Computed values

| Compound | Symmetry | System | Method | Result | experimental value |
|---|---|---|---|---|---|
| RbCa2Cl5 | Immm | [010], [100] shear strain component = +1.2% | mBEEF | computed minimum vertical band gap 5.801 eV | - |
| Mg2ZnCu3 | R-3m | - | HSE | lowest optical phonon frequency at Γ (imaginary shown as negative) 95.37 cm^-1 | - |
| LaCuO2 | Pmma | - | PBEsol0 | cell volume per atom 15.7 A^3/atom | LaCuO2 (R-3m): volume 18.10 Å³/atom (diffraction) |
| CdHg3Se3Te | Cm | - | PET-OMAD-S (machine-learned potential) | Voigt–Reuss–Hill shear modulus 12.70 GPa; Young's modulus (Voigt–Reuss–Hill average) 34.91 GPa; largest normal-mode wavenumber at the simulation cell's Brillouin-zone center 176.5 cm^-1; Poisson's ratio (Voigt–Reuss–Hill average) 0.375; vL (polycrystal) 2.917 km/s; polycrystalline shear wave velocity 1.306 km/s | - |